Simulation summary

La9AlSn2 [P4/mmm], neutral Al-on-La antisite defect (site 1 of 4), supercell of 24 atoms
functional: r2SCAN+SOC
density of states within about 0.4 eV of the Fermi level: 1.076 states/eV per atom

Ba2TlPCl2 [P-6m2], (11-20) facet, film 6.6 angstroms in thickness
functional: PBE0@PBE
calculated smallest direct gap: 1.506 eV

TiGeTe6 [C2/m], 2D form, 1-layer-thick film
functional: optB86b-vdW
calculated smallest direct gap: 0.446 eV

B1 NbC
functional: DFT-HSE06
calculated band gap: 0.0 eV
experimental value: band gap = 0 eV (a metal, no gap)

Cd2HgS2Te [I-4m2], Sb substituting for Te, 1 in 5
functional: DFT-PBEsol
calculated gap between filled and empty levels: 0.000 eV

K3Ag3Os3ICl17 [P1]
functional: MS1
largest spin moment on one atom: 1.369 μB

C15 NbCr2 [Fd-3m]
functional: vdW-DF-cx
density of states within about 0.4 eV of the Fermi level: 1.133 states/eV per atom

Ag2BiO3 [Pnn2], Hg incorporated on the Ag sublattice (3-fold site), sublattice concentration 1/8
functional: DFT-HSE06
remark: doubtful: a missing or small moment may come from starting with too little spin, or none
calculated widest gap near the Fermi level: 0.834 eV
calculated gap between filled and empty levels: 0.000 eV
experimental value: Ag2BiO3 (Pnn2): optical gap = 1.25 eV (roughly, at an unstated temperature, by spectroscopic ellipsometry, on a polycrystal)

V4InC2Sb [P-6m2], Zr substituting for V (site 2 of 2), 1 in 16
functional: DFT-PBEsol
substitution energy: -0.4 eV

argutite (GeO2), W incorporated on the Ge sublattice, sublattice concentration 1/16
functional: DFT-HSE06
substitution energy: 0.6 eV

MgScRhPd [F-43m]
functional: PET-MAD-S 1.6 (machine-learned potential)
longitudinal speed of sound in a polycrystal: 4.886 km/s
transverse speed of sound in a polycrystal: 2.424 km/s
elastic Debye temperature: 321.1 K

RbNiInCl6 [P312], neutral Rb self-interstitial, supercell size: 27 atoms, reference: pure elements
functional: DFT-r2SCAN
formation energy: -1.4 eV